First-principles data

| formula | space group | functional | mean atomic volume [Å³ per atom] | lab value |
|---|---|---|---|---|
| Nb1 O4 Zr1 | P-4m2 | DFT (PBEsol) | 11 | - |
| Hf1 O6 Pb2 Ti1 | P4mm | DFT (PBEsol) | 13 | - |
| wurtzite GaAs | P63mc | DFT (r2SCAN) | 23 | GaAs (F-43m): volume = 22.59 Å³/atom (diffraction) |
| Be1 Cd3 O4 | P3m1 | DFT (PBEsol) | 14 | - |